DFT-PBEsol run on tetragonal ordered AlP0.5As0.5 in P-4m2, biaxially strained by +1.5% in the (001) plane finished: cell volume per atom = 21.9 Å³/atom
DFT-r2SCAN run on orthorhombic KSn in Cmcm finished: cell volume per atom = 41.0 Å³/atom [lab value: KSn (I41/acd): volume 37.84 Å³/atom (diffraction)]
DFT-PBEsol run on tetragonal RuCoNiAl3 in P4mm finished: cell volume per atom = 12.1 Å³/atom
DFT-PBEsol run on half-Heusler HfNiSn in F-43m finished: cell volume per atom = 18.3 Å³/atom [lab value: volume 18.76 Å³/atom (diffraction)]
PET-OMat-S (machine-learned potential) run on TiNiGe half-Heusler finished: cell volume per atom = 15.1 Å³/atom
DFT-PBEsol run on tetragonal Ti2RuAl5 in P4/mmm finished: cell volume per atom = 15.1 Å³/atom
DFT (LDA) run on CuAu-ordered In0.5Ga0.5P in P-4m2 finished: cell volume per atom = 22.0 Å³/atom
DFT-PBEsol run on beta-copper(I) chloride finished: cell volume per atom = 18.5 Å³/atom [lab value: volume 21.25 Å³/atom (diffraction)]
DFT-PBE run on tetragonal BAlN2 in P-4m2 finished: cell volume per atom = 8.2 Å³/atom
DFT-PBEsol run on tetragonal WTaCuAl5 in P4/mmm finished: cell volume per atom = 14.9 Å³/atom
PET-OMAD-S (machine-learned potential) run on trigonal Pb2CdS3 in P-3m1 finished: cell volume per atom = 23.6 Å³/atom
PET-OMat-S (machine-learned potential) run on cubic boron nitride (BN) in F-43m, uniaxial [001] strain of +3.6% finished: cell volume per atom = 6.1 Å³/atom [lab value: unstrained BN (F-43m): volume 5.91 Å³/atom (diffraction)]